First-principles data

formula  symmetry  case  method  remark  result  lab value
V$_2$NiSi$_2$  No. 71  -  HSE  without LO-TO splitting  maximum zone-center phonon frequency (no LO-TO splitting) 557 cm-1  -
Ba$_3$IrO$_6$  No. 12  -  HSE  not the ground state  calculated E$_{gap}$ 1.66 eV  -
La$_2$YFe$_3$Si$_6$  No. 12  -  GGA-PBEsol  -  density of states N(E) averaged over approximately E$_F$ ± 0.4 eV 0.738 states/eV per atom  -
K2Sn2Se5O  P1  -  GGA-PBEsol  doubtful: it relaxed to a cell whose proportions differ from the given one's by over 8%  compression modulus 14 GPa  -
Mg$_2$Cd$_3$SeTe$_4$  No. 160  (10$\bar{1}$0)-plane biaxial strain: +2.4%  HSE  -  calculated smallest valence-to-conduction band gap at the same k-point 1.288 eV; total energy per atom referenced to zero strain 7.332 meV atom⁻¹; half-trace of the in-plane stress tensor (compression negative) 1.459 GPa  -
La$_2$FeAlO$_6$  No. 87  (001)-plane biaxial strain: +1.5%  HLE17  not the ground state  magnetic moment 0.50 μB/atom  -
CdZn2STe2  Imm2  -  SevenNet-l3i5 (machine-learned potential)  -  atomic volume 28.3 Å^3/atom  -
SnPb$_3$  No. 221  -  DFT-LDA  -  calculated E$_{gap}$ 0.00 eV  -
BaY$_3$Pd  No. 221  -  mBEEF  -  formation enthalpy -0.28 eV/atom  -
RbAg$_2$YCl$_6$  No. 148  -  DFT-LDA  -  m$_e$* 0.43 m_e  -
YAl3O6  R3  +2.25% uniaxial strain along [0001], other dimensions held  HSE  -  calculated smallest valence-to-conduction band gap at the same k-point 6.981 eV; total energy per atom referenced to zero strain 4.810 meV atom⁻¹; tension-positive uniaxial stress 7.067 GPa  -
VRuCo$_2$  No. 123  -  GGA-PBEsol  -  density of states N(E) averaged over approximately E$_F$ ± 0.2 eV 0.978 states/eV per atom; avg. Fermi velocity v$_F$ 3.319 10⁵ m/s; isotropic shear modulus μ (Hill approximation) 154.1 GPa; Young's modulus (Voigt–Reuss–Hill average) 392.0 GPa; C$_{11}$ 406.9 GPa; C$_{12}$ 244.8 GPa  -
NbFeCoSi  No. 216  -  GGA-PBEsol  -  atomic volume 12.2 Å^3/atom  -
Hf$_3$TiTa$_4$Ge$_4$  No. 107  -  r2SCAN+SOC  -  formation enthalpy -0.58 eV/atom  -
HfZrLi2  P4mm  -  WC  -  density of states N(E) averaged over approximately E$_F$ ± 0.2 eV 0.728 states/eV per atom; avg. Fermi velocity v$_F$ 2.583 10⁵ m/s  -
AlGaN2  P-4m2  2 + 2 superlattice  evGW0@r2SCAN  -  calculated E$_{gap}$ 4.50 eV  -
rock-salt PbTe  Fm-3m  +2.25% uniaxial strain along [110], other dimensions held  r²SCAN  -  calculated E$_{gap}$ 1.01 eV  unstrained PbTe (rock salt, Fm-3m): band gap 0.32 eV (300 K, earlier experiment)
Ag2HgGeTe4  I-4  +1.5% biaxial strain in the (001) plane  B1WC  doubtful: the gap is so narrow that the bands may be crossed or inverted  calculated smallest valence-to-conduction band gap at the same k-point 0.106 eV  -
ScInZnSe3  Cmcm  +1% biaxial strain in the (010) plane  HSE  -  atomic volume 25.5 Å^3/atom  -
Sc2HfAu  P4/mmm  on the lattice of Sc2HfCu  r²SCAN  -  density of states N(E) averaged over approximately E$_F$ ± 0.2 eV 0.955 states/eV per atom; avg. Fermi velocity v$_F$ 2.990 10⁵ m/s  -
Ba$_2$Ag$_8$ZnHg  No. 187  -  PET-MAD-S 1.6 (machine-learned potential)  without LO-TO splitting  maximum zone-center phonon frequency (no LO-TO splitting) 185 cm-1  -
InAl$_2$  No. 12  -  HSE  doubtful: it relaxed to a cell whose proportions differ from the given one's by over 8%  density of states N(E) averaged over approximately E$_F$ ± 0.2 eV 0.381 states/eV per atom; avg. Fermi velocity v$_F$ 12.69 10⁵ m/s  -
Ba$_2$P  No. 139  -  r2SCAN+SOC  doubtful  density of states N(E) averaged over approximately E$_F$ ± 0.4 eV 0.464 states/eV per atom  -
MnCd$_3$O$_4$  No. 47  at the lattice parameters of MgCd$_3$O$_4$  HSE  doubtful  calculated E$_{gap}$ 0.22 eV  -
Ga5P2As3  R3m  -  GGA-PBEsol  without LO-TO splitting  maximum zone-center phonon frequency (no LO-TO splitting) 367 cm-1  -
Sc$_2$PdAg  No. 225  -  r²SCAN  without LO-TO splitting  maximum zone-center phonon frequency (no LO-TO splitting) 230 cm-1  -
CsLi$_2$BiBr$_6$  No. 148  (10$\bar{1}$0)-plane biaxial strain: +0.5%  r²SCAN  -  total energy per atom referenced to zero strain 0.139 meV atom⁻¹; half-trace of the in-plane stress tensor (compression negative) 0.118 GPa  -
SrZn$_4$S$_5$  No. 12  -  GGA-PBEsol  doubtful  direction-averaged optical dielectric constant 8.806; static refractive index n(0) averaged over directions 2.967  -
ScTiAuGa  No. 99  -  GGA-PBEsol  -  θ$_D$ from elastic constants 312.1 K  -
LuInNb2O8  Cm  -  r²SCAN  -  total (electronic + ionic) dielectric constant 24.8  -
BiGaO$_3$  No. 54  uniaxial [001] strain of -1.2%  r²SCAN  -  total energy per atom referenced to zero strain 0.441 meV atom⁻¹; tension-positive uniaxial stress -0.848 GPa  -
ZrSHCl  No. 160  uniaxial [1$\bar{1}$00] strain of +1.2%  r2SCAN+D3(BJ)  -  atomic volume 17.0 Å^3/atom  -